First-principles data

Experiment gives ZnAl2Se4 (I-4) a band gap of 3.52 eV (13 K, optical energy gap). sX-LDA gives zinc aluminum selenide (ZnAl2Se4) (space group #121) a calculated band gap of 2.7 eV.
HSE06 gives Hg2CdSeTe2 (space group #36) a calculated band gap of 0.5 eV.
HSE06 gives a film with its surfaces parallel to the (100) planes of Mo2Y2Ge2C (roughly 9 angstroms thick, using the ordered phase's crystallographic axes, outermost molybdenum atoms replaced by tungsten) a calculated band gap of 0.0 eV.
PBEsol gives the (001) surface of Hf2Sb (space group I4/mmm) (9.4 Å film) a calculated band gap of 0.0 eV.
HISS+SOC gives the (11-20) surface of YO (space group R-3m) (10.7 Å film) a calculated band gap of 0.0 eV.
HSEsol predicts that the (010) surface plane of dicopper tin trisulfide (Cu2SnS3) (space group #44) (5.7 Å slab) has a calculated band gap of 1.4 eV.
r2SCAN predicts that Al4Cu5(110) surface (space group #139) (11.1 Å slab) has a calculated band gap of 0.0 eV.
HSE06 predicts that Mg2B(100) surface (space group #12) (10.8 Å slab) has a calculated band gap of 0.0 eV.
HSE06 gives a film with its surfaces parallel to the (001) planes of Ag2Au5Pd2 (roughly 8 angstroms thick, using the ordered phase's crystallographic axes, outermost gold atoms replaced by copper) a calculated band gap of 0.0 eV.
PBEsol predicts that ordered Sr0.5Ca0.5Ga (space group #38) has a calculated band gap of 0.0 eV.
PBEsol gives ZrHfCN(11-20) surface (space group #156) (4.8 Å slab) a calculated band gap of 0.0 eV.
optB88-vdW gives Pd2Ca6Ge(10-10) surface (space group #189) (20.1 Å slab) a calculated band gap of 0.0 eV.
rMS-RPBEl predicts that the (100) surface of MgHf2Ni2 (space group P4/mbm) (3.6 Å film) has a calculated band gap of 0.0 eV.
When Cd0.5Zn0.5S0.5Se0.5 (wurtzite, P63mc) is measured, the band gap is 2.43 eV (film, 300 K, optical transmission). r2SCAN predicts that ZnCdSSe(110) surface (space group #31) (14.0 Å slab) has a calculated band gap of 2.0 eV.
PBEsol gives Al4CoSc2Ge2 (space group #139) a calculated band gap of 0.0 eV.
r2SCAN gives AlGa3La(100) surface (space group #107) (6.7 Å slab) a calculated band gap of 0.0 eV.
r2SCAN gives InNbZr2(110) surface (space group #123) (12.4 Å slab) a calculated band gap of 0.0 eV.
PBEsol gives a film with its surfaces parallel to the (100) planes of NiCo2Ta (about 9 Å thick, with copper in place of the outermost cobalt) a calculated band gap of 0.0 eV.
LMBJ predicts that Cd5SeS2Te2 (space group #8) has a calculated band gap of 1.5 eV.
HSE06 predicts that Au4Y(001) surface (space group #12) (9.4 Å slab) has a calculated band gap of 0.0 eV.
HSE06 gives rock-salt ruthenium monohydride(110) surface (7.0 Å slab) a calculated band gap of 0.0 eV.
WC gives SnMgBaAs2(100) surface (space group #36) (9.1 Å slab) a calculated band gap of 0.5 eV.
HSE06 predicts that Al6PdLa2 (space group #164) has a calculated band gap of 0.0 eV.
N12-SX gives HgRb2GeSe4(100) surface (space group #82) (11.6 Å slab) a calculated band gap of 2.2 eV.